Simulation summary

With r²SCAN, we obtain for Th2FeOs3 [P63/mmc] a volume of 19 Å³ per atom.
Calculations on MoLi4O5 [I4/m, #87] with r²SCAN yield a volume of 9 Å³ per atom. Experimentally, MoLi4O5 (P-1) has a volume of 8.91 Å³/atom (diffraction).
With HSE, we obtain for β-mercuric sulfide a calculated band gap of 0.4 eV. In the lab, HgS (F-43m) shows an optical gap of 0.54 eV (film, absorption edge from transmission and reflection).
With LDA against the same mixture, we obtain for Ta2ZrB6 [P63/mmc, #194] (compare: mixture) an energy in LDA above the mixture of its competing phases of 9 meV per atom.